Simulation summary

We ran PET-MAD-S 1.6 (machine-learned potential) on Rb2CdPb in No. 63 and found that its Hill-averaged shear modulus G_H is 5.36 GPa, its E_Hill is 13.82 GPa, its Poisson's ratio (Voigt–Reuss–Hill average) is 0.290, its polycrystalline P-wave velocity is 1.972 km/s, its polycrystalline shear wave velocity is 1.073 km/s and its θ_D from elastic constants is 101.1 K.
Experimentally, unstrained Si (phase not stated) has an electron mass of 0.19 m_e (smallest effective mass). When open-framework Si (Si24) (+1.6% [001] uniaxial strain) is calculated with GFN1-xTB (tight binding) (remark: doubtful: the result may have an error that comes from the set-up or the analysis), the CBM effective mass is 0.41 m0.
We ran HSE06+D3(BJ) on C4H5IN2O in P-1 (at 4 GPa) and found that its calculated minimum direct energy gap is 4.544 eV and its direction-averaged hole mass m_h (harmonic mean) is 2.282 m0.
We ran DFT-LDA on InSeBr in No. 156 and found that its CBM effective mass is 0.15 m0.
We ran HSE on Nb2MnFeIr2Al2 in P-4m2 (remark: doubtful: the cell isn't fully relaxed) and found that its calculated electronic band gap is 0.0 eV.
We ran r2SCAN+D3(BJ) on AuHSe in No. 2 and found that its density of states within about 0.2 eV of the Fermi energy is 0.436 states/eV per atom, its Hill-averaged shear modulus G_H is 8.75 GPa, its E_Hill is 22.53 GPa and its Poisson's ratio (Voigt–Reuss–Hill average) is 0.288.
We ran PBEsol+DMFT on cubic CuZrF6 and found that its maximum dynamically screened moment of a d shell in the paramagnetic state is 0.959 Bohr magnetons and its largest instantaneous d-shell moment m_inst is 0.982 Bohr magnetons.
We ran r2SCAN+SOC on Hf2Mo3 in R-3m and found that its density of states within about 0.2 eV of the Fermi energy is 0.872 states/eV per atom.
When LiMgAsO4 in No. 82 is calculated with GGA-PBEsol, the frequency of the lowest Γ-point optical mode (negative values denote imaginary frequencies) is 188.9 cm-1, the mean clamped-ion dielectric constant is 2.698, the static refractive index n(0) averaged over directions is 1.643 and the signed birefringence (n_ε − n_ω) is 0.033.
When In5AlP5Sb in P3m1 is calculated with r2SCANh, the calculated minimum direct energy gap is 0.218 eV.
In the lab, Pd3Pb (Pm-3m) shows a volume of 16.16 Å³/atom (diffraction). When L12 Pd3Pb is calculated with WC, the volume per atom is 17 Å³ per atom.
When unstrained Li3PO4 (Pmn21) is measured, the volume is 9.72 Å³/atom (diffraction). When beta-Li3PO4 in No. 31 (-3% [100] uniaxial strain) is calculated with DFT-LDA, the volume per atom is 9 Å³ per atom.
We ran PET-OMAD-S (machine-learned potential) on CaScS2 in No. 166 and found that its bulk elastic modulus is 83 GPa.
We ran r²SCAN on AgNi7 in R-3m and found that its volumetric mass density is 9.386 g/cm³, its mean nearest-neighbor separation is 2.456 Å, its lattice parameter a is 2.541 Å, its lattice parameter c is 49.26 Å and its avg. NN distance at the Ni site (12 neighbors) is 2.516 Å.
We ran r²SCAN on Ag8Cu in P-3m1 and found that its volume per atom is 17 Å³ per atom.
When HfRh in Pmma is calculated with PET-OMAD-S (machine-learned potential) (remark: doubtful: it relaxed to a cell whose proportions differ from the given one's by over 8%), the Hill-averaged shear modulus G_H is 27.49 GPa, the E_Hill is 78.48 GPa, the highest Γ-point phonon frequency of the simulation cell is 152.5 cm-1, the Poisson's ratio (Voigt–Reuss–Hill average) is 0.427, the polycrystalline P-wave velocity is 3.957 km/s and the polycrystalline shear wave velocity is 1.409 km/s.
When Fe6Co2PtNi in No. 99 is calculated with HSE, the volume per atom is 12 Å³ per atom.
When NbMoSe4 in Pm is calculated with HSE06+D3(BJ), the volume per atom is 19 Å³ per atom.
When KHfTe2 in No. 160 is calculated with GGA-PBEsol, the C13 is 26.89 GPa, the C33 is 65.30 GPa, the C44 is 23.85 GPa, the Poisson's ratio (Voigt–Reuss–Hill average) is 0.266, the polycrystalline P-wave velocity is 3.182 km/s and the polycrystalline shear wave velocity is 1.797 km/s.
When unstrained HfO2 (P21/c) is measured, the volume is 11.53 Å³/atom (diffraction). When cotunnite HfO2 (-1% [010] uniaxial strain) is calculated with GGA-PBEsol, the volume per atom is 10 Å³ per atom.
We ran PET-OMat-S (machine-learned potential) on Al4MnCu in P4/mmm and found that its Hill-averaged shear modulus G_H is 63.22 GPa, its E_Hill is 162.1 GPa, its C11 is 157.8 GPa, its C12 is 111.9 GPa, its C13 is 90.86 GPa and its C33 is 214.4 GPa.
When BaMgInGa2 in F222 is calculated with GGA-PBEsol, the calculated electronic band gap is 0.0 eV.
We ran EAM (force field) on CoPt6Pd5 in No. 65 and found that its frequency of the lowest Γ-point optical mode (negative values denote imaginary frequencies) is 77.59 cm-1.
We ran mTASK on Sr2CrNbO6 in No. 12 (ferromagnetic (001) planes stacked antiferromagnetically) and found that its maximum local spin moment is 2.971 Bohr magnetons.